First-principles data

compound; symmetry; case; method; mean atomic volume [Å^3/atom]; observed
L12 La3In; Pm-3m; -2% biaxial strain in the (110) plane; MACE-MPA-0 (machine-learned potential); 31.8; unstrained La3In (Pm-3m): volume = 32.88 Å³/atom (diffraction)